Calculated properties

According to r²SCAN, CuC2N3 in Pnma (at 4 GPa) (remark: doubtful) has an orientationally averaged effective hole mass (harmonic average) of 2.326 mₑ.
According to GLLB-SC, ordered Sn$_{0.5}$Ge$_{0.5}$Se$_{0.25}$Te$_{0.75}$ in Cm ([010], [001] shear strain component = +3%) has a computed minimum direct band gap of 0.790 eV.
According to rev-vdW-DF2, a two-dimensional crystal of ZrS$_2$ (zirconium(IV) sulfide) has a computed minimum direct band gap of 1.669 eV.
According to PET-MAD-S 1.6 (machine-learned potential), MgSiSbAs in I212121 has a formation energy from the elements of -0.24 eV/atom.
According to r2SCAN-L, Mg$_4$O$_5$V in I4/m (parallel spin alignment) has a mean atomic volume of 9.4 Å³ per atom.
According to PBEsol, Co$_2$Rh$_3$V$_3$ in Immm (at 4 GPa) has an electronic density of states near the Fermi level (within about 0.2 eV) of 1.113 states/eV per atom, an electron spin polarization in an energy window around E$_F$ of 2.01 % and a maximum local spin moment of 0.384 μB.
At the HSE06+D3(BJ) level, V$_2$O$_5$ (vanadium(V) oxide) in P-1 shows an electron effective mass of 3.28 mₑ.
According to rev-vdW-DF2, GeBiSbTe4 in No. 8 ((100)-plane biaxial strain: -1.2%) has an energy relative to the unstrained structure of 2.300 meV per atom and an avg. in-plane stress (+ = tension) of -0.880 GPa.
In the lab, Co2HfSn (Fm-3m) shows a saturation moment per atom of 0.5025 μB (polycrystal, SQUID magnetometry). At the WC level, full-Heusler Co$_2$HfSn shows a magnetic moment per atom of 0.48 μ_B/atom.
At the HSE06 level, Pt$_3$Ta in I4/mmm (remark: without LO-TO splitting) shows a highest Γ-point phonon frequency of 187 cm^-1.
At the PBEsol level, ordered Nb$_{0.8}$Ta$_{0.2}$W in P4/mmm shows an optical reflectance for 589 nm light of 55.45 %, an index of refraction n for 193 nm light of 0.996 and an extinction coefficient κ (λ = 193 nm) of 3.128.
According to r2SCAN+SOC, AgIn$_2$Ni$_3$Zr$_2$ in P-4m2 (uniaxially strained by +1.5% along [001]) has an electronic density of states near the Fermi level (within about 0.2 eV) of 0.636 states/eV per atom.
According to LDA, Au$_3$Mn$_2$ in I4/mmm (biaxial ε$_∥$ = +1%, (001) plane) has a mean atomic volume of 15.7 Å³ per atom.
At the PBEsol level, Co$_2$CrMo$_4$W$_5$ in C2/m (same cell size and shape as Mo$_4$Mn$_5$CrCo$_2$) shows a θ$_D$ from the mean sound velocity of 490.4 K.
According to PBEsol, NbAl2Co in I4/mmm (no spin) has a mean atomic volume of 14.3 Å³ per atom.
According to PBEsol, Pb2Cd4Se3Te3 in Cm (at 3 GPa) has a unit cell dimension a of 7.169 Å, a lattice constant b of 12.83 Å, a unit-cell parameter c of 8.369 Å, a calculated density of 6.992 g/cm^3, a mean nearest-neighbour (NN) spacing of 2.716 Å and a shortest bond length from Se to its first coordination sphere of 2.594 Å.
At the PBEsol level, LiO$_8$Sb$_3$ in P2$_1$/c shows a frequency of the lowest Γ-point optical mode (negative values denote imaginary frequencies) of 59.72 cm^-1, an average electronic part of the relative permittivity of 4.634 and an isotropically averaged refractive index n(λ → ∞) of 2.153.
At the PBEsol level, Al$_3$Ru in P6$_3$/mmc shows a bulk modulus B of 148 GPa.
At the r²SCAN level, Ba$_2$Ga$_4$Hg$_3$Pd in P-4m2 shows an electronic density of states near the Fermi level (within about 0.2 eV) of 0.431 states/eV per atom.
At the r²SCAN level, Tl2Te5 in C2/m shows an electronic density of states near the Fermi level (within about 0.2 eV) of 0.047 states/eV per atom.
According to PET-OMat-S (machine-learned potential), Np$_2$Rh$_2$Zn in P4/mbm has a polycrystalline shear modulus in the Voigt-Reuss-Hill approximation of 24.23 GPa, a modulus of elasticity (Hill average) of 67.69 GPa, an elastic stiffness constant C$_{11}$ of 133.7 GPa, an elastic stiffness constant C$_{12}$ of 87.42 GPa, an elastic stiffness constant C$_{13}$ of 100.6 GPa and an elastic stiffness constant C$_{33}$ of 141.7 GPa.
At the SevenNet-l3i5 (machine-learned potential) level, Ca$_3$O$_3$S$_4$Ta$_2$ in P6$_3$ shows a polycrystalline shear modulus in the Voigt-Reuss-Hill approximation of 19.80 GPa, a modulus of elasticity (Hill average) of 52.85 GPa, an elastic stiffness constant C$_{11}$ of 76.95 GPa, an elastic stiffness constant C$_{12}$ of 40.51 GPa, an elastic stiffness constant C$_{13}$ of 38.76 GPa and an elastic stiffness constant C$_{33}$ of 90.56 GPa.
According to vdW-DF-C09, Ir$_3$Mg$_4$Pd$_3$Ta$_2$ in P4/mmm has a computed band gap of 0.00 eV.
At the PET-OMat-S (machine-learned potential) level, a two-dimensional crystal of CdSeSnTe shows a frequency of the lowest Γ-point optical mode (negative values denote imaginary frequencies) of 23.77 cm^-1.